crystal	space group	case	lab value	functional	remark	result
Au2RuV	P4/mmm, no. 123	-	-	r²SCAN	doubtful	V/N 15.6 Å3/atom
AgCuAl	I4mm	-	-	GGA-PBEsol	without LO-TO splitting	highest Γ-point phonon frequency 260 cm-1
wurtzite MgSe	P63mc	-1.2% biaxial strain in the (10-10) plane	-	DFT-LDA	-	V/N 25.6 Å3/atom
CaNi4O8	R-3m, no. 166	-	-	HISS	-	magnetization M 0.15 μ_B/atom
MnFeSe2	P-4m2	-	-	r2SCAN-L	-	DOS within ~0.2 eV of EF 0.490 states/eV per atom; avg. Fermi velocity vF 3.565 10⁵ m/s; electron spin polarization in an energy window around EF 30.96 %; largest single-site spin moment (m_max) 2.392 μ_B
AsBiCa2K2	P4mm, no. 99	(001) plane strained biaxially by -0.75%	-	DFT-LDA	-	theoretical direct band gap 1.295 eV
Sc2Te3	C2/c	-	-	rev-vdW-DF2	-	DOS within ~0.2 eV of EF 0.037 states/eV per atom
Mg5STe4	I-4m2	-	-	r²SCAN	-	softest optical mode frequency at q = 0 (negative if unstable) 42.45 cm-1; mean electronic dielectric constant ε∞ 4.826; polarization-averaged long-wavelength refractive index 2.197; birefringence Δn (ne − no) 0.013
F6KLiZr	P312, no. 149	-	-	PET-MAD-S 1.6 (machine-learned potential)	-	E_form -3.69 eV per atom
Pb4SeSn2Te5	P3m1, no. 156	-	-	MACE-MPA-0 (machine-learned potential)	-	E_form -0.41 eV per atom
ramsdellite-type O2Ti	-	(100) plane strained biaxially by +1.2%	-	r²SCAN	-	E_strained − E_unstrained 2.467 meV atom⁻¹; mean in-plane normal stress in the tension-positive convention 2.861 GPa
BaMnSO	P21/m	+2% biaxial strain in the (010) plane, other dimensions held	-	AK13	-	largest single-site spin moment (m_max) 4.352 μ_B
BaCa2Te3	P-3m1, no. 164	-	-	DFT-LDA	-	E_form -1.72 eV per atom
Al3AuCu2Zr3	P-62m, no. 189	-	-	r²SCAN	-	crystal density 7.273 g/cm³; average nearest-neighbor distance 2.630 Å; unit-cell edge length a 6.625 Å; unit-cell edge length c 4.076 Å; mean Cu-site bond distance (CN = 9) 2.727 Å
GeNa2PbSe4	Cm, no. 8	(010) plane strained biaxially by +2.25%	-	GGA-PBEsol	-	E_strained − E_unstrained 2.458 meV atom⁻¹; mean in-plane normal stress in the tension-positive convention 0.717 GPa
Ga2N4SnZn	I-4, no. 82	-	-	PET-OMAD-S+D3(BJ) (machine-learned potential)	-	E_form -0.40 eV per atom
AlGaSnY	Pmmm, no. 47	-	-	vdW-DF3-opt2	-	avg. Fermi velocity vF 6.866 10⁵ m/s
HgS2Zn	Pna2_1, no. 33	(001) plane strained biaxially by +1%	-	HSE	-	theoretical band gap 1.70 eV
AgPtW6	Pm-3, no. 200	lattice parameters set to Nb6PtAg values	-	r²SCAN	-	DOS within ~0.2 eV of EF 0.950 states/eV per atom
MgSb2Sr2	Cmc2_1, no. 36	-	-	AM05	-	polycrystalline transverse sound velocity 2.117 km s⁻¹; elastic Debye temperature θD 216.7 K
AuCdCuSiTe4	I-4, no. 82	-	-	GGA-PBEsol	-	compression modulus 55 GPa
Sn3Ge2Si	I-4m2	-	-	GGA-PBEsol	-	compression modulus 55 GPa
As2BaGeO8	C2/m, no. 12	-	-	r²SCAN	without LO-TO splitting	highest Γ-point phonon frequency 934 cm-1
HgSe6Sn5	C2/m, no. 12	-	-	GGA-PBEsol	without LO-TO splitting	highest Γ-point phonon frequency 139 cm-1
FeMn3Ti2	R-3m, no. 166	-	-	SevenNet-0 (machine-learned potential)	without LO-TO splitting	highest Γ-point phonon frequency 331 cm-1
Cs2Pd2PtSe4	Fmmm, no. 69	+1.5% (010) biaxial strain, out-of-plane dimension fixed	-	rev-vdW-DF2	-	theoretical band gap 1.00 eV
Al2In3P5	R3m, no. 160	-	-	GGA-PBEsol	-	polycrystalline transverse sound velocity 3.044 km s⁻¹; elastic Debye temperature θD 353.7 K
SiSnSrZn2	I4mm, no. 107	-	-	GGA-PBEsol	-	E_form -0.32 eV per atom
Hg4SSe3	Amm2, no. 38	P = 2 GPa	-	Stillinger-Weber (force field)	-	V/N 28.3 Å3/atom
BaAgZnAs2	I-4m2	on the lattice of BaCuZnAs2	-	r²SCAN	-	average nearest-neighbor distance 2.743 Å; mean Ag-site bond distance (CN = 4) 2.591 Å
S2V	P4_2/mnm, no. 136	-	S2V (P-3m1): highest zone-centre phonon = 390 cm⁻¹ (powder, 5 K, far-infrared absorption in a CsI pellet)	GGA-PBEsol	without LO-TO splitting	highest Γ-point phonon frequency 432 cm-1
AgAuLaZn	R3m, no. 160	-	-	GGA-PBEsol	-	single-crystal elastic constant C13 62.43 GPa; single-crystal elastic constant C33 78.74 GPa; single-crystal elastic constant C44 26.30 GPa; orientationally averaged unscreened plasma frequency 4.885 eV; Drude ħω_p (ab-plane component) 5.574 eV; unscreened plasma frequency along c 3.077 eV